orthorhombic ordered Hf2In0.5Ga0.5 in Cmmm, no. 65 was studied in PET-MAD-S 1.6 (machine-learned potential), where its K0 equals 111 GPa.
Within vdW-DF-C09, rhombohedral PdAu2Al4 in R-3m, no. 166 is found to have a volume per atom of 18.1 Å3/atom.
Within EAM (force field), tetragonal Ag2Cu3 in I4/mmm, no. 139 is found to have a K0 of 117 GPa.
orthorhombic CS2 in Pbcn, no. 60 was studied in HSE06+D3, where its calculated band gap equals 4.08 eV.
tetragonal Fe2AgMg3 in P4/mmm, no. 123 was studied in PBEsol, where its lowest optical phonon frequency at Γ (imaginary shown as negative) equals 77.89 1/cm.
Within r²SCAN, tetragonal InTaNi2 in P4/mmm, no. 123 is found to have a ΔHf of -0.18 eV per atom.
Within PBEsol, rhombohedral Bi6O8S in R-3, no. 148 (at 7.5 GPa) is found to have a unit-cell parameter a of 6.519 Å, a lattice parameter c of 18.96 Å, a ρ of 10.10 g/cm³, a mean NN distance of 2.222 Å, a min. Bi–1NN distance of 2.149 Å and a longest Bi–X distance (X = first-shell neighbor) of 2.430 Å.
Within HSE06, tetragonal PuIn3 in P4/mmm, no. 123 (+2.4% (001) biaxial strain) (remark: not the ground state) is found to have a calculated band gap of 0.00 eV.
Within revM06, trigonal LaGeTe3 in P-31m, no. 162 is found to have a calculated min. direct gap of 2.982 eV.
Within HSE06, tetragonal CrSn3 in I4/mmm, no. 139 is found to have a ΔHf of 0.17 eV per atom.
When unstrained InBO3 (R-3c) is measured, the volume is 10.36 Å³/atom (296 K, diffraction). Within PBEsol, calcite-type InBO3 (uniaxial strain ε = +1% along [1-100]) is found to have a volume per atom of 10.5 Å3/atom.
monoclinic GeCl3F3Si in C2/m, no. 12 (at 4 GPa) was studied in r2SCAN+D3(BJ), where its volume per atom equals 18.8 Å3/atom.
Within PET-MAD-S 1.6 (machine-learned potential), rhombohedral Y3Pd2Al7 in R-3m, no. 166 is found to have a K0 of 86 GPa.
Ba2NiAl in R3m was studied in PBEsol+DMFT, where its long-time d-shell moment in the paramagnet (maximum over sites) equals 0.053 μB, its largest instantaneous d-electron local moment equals 0.917 μB and its ratio of the quasiparticle effective mass to the band mass equals 1.063.
orthorhombic MgYNO in Pca21, no. 29 was studied in PBEsol, where its K0 equals 127 GPa.
Within PBEsol, tetragonal In2GaAl2Sb5 in I-4m2, no. 119 is found to have a VRH shear modulus G of 25.40 GPa, a polycrystalline Young's modulus (Hill) of 64.89 GPa, a C11 of 87.92 GPa, a C12 of 21.38 GPa and a C13 of 37.09 GPa.
hexagonal SrAg3Al2 in P6/mmm, no. 191 (uniaxial strain ε = -3% along [0001]) was studied in AM05, where its N(E) within ~0.2 eV of EF equals 0.498 states/eV per atom and its longitudinal stress in uniaxial tension (+) or compression (−) equals -1.989 GPa.
zinc-blende Si0.5Ge0.5 in F-43m, no. 216 was studied in vdW-DF2, where its VRH shear modulus G equals 52.81 GPa, its C44 equals 63.66 GPa, its speed of sound (shear waves, polycrystal) equals 3.892 km s⁻¹ and its Debye temperature from elastic constants equals 442.0 K.
trigonal SrTiV2O8 in P-3m1, no. 164 was studied in PET-MAD-S 1.6+D3(BJ) (machine-learned potential) (remark: without LO-TO splitting), where its ω_max(Γ) equals 965 1/cm.
trigonal Pb5CdS3Te3 in P3m1, no. 156 was studied in PBEsol, where its ΔHf equals -0.42 eV per atom.
Within HSE06+D3(BJ), monoclinic C2H6Mg in P21/c, no. 14 is found to have a me* of 0.44 m_e.
Within MACE-MPA-0 (machine-learned potential), monoclinic CuBa2Fe2N3 in C2/c, no. 15 is found to have a volume per atom of 17.1 Å3/atom.
trigonal Mo5S6 in P-31c, no. 163 was studied in OFR2, where its calculated band gap equals 0.00 eV.
Within r²SCAN, orthorhombic Rh3AgCu2Al2 in Pmmm, no. 47 (uniaxial strain ε = -0.8% along [010]) is found to have a volume per atom of 13.3 Å3/atom.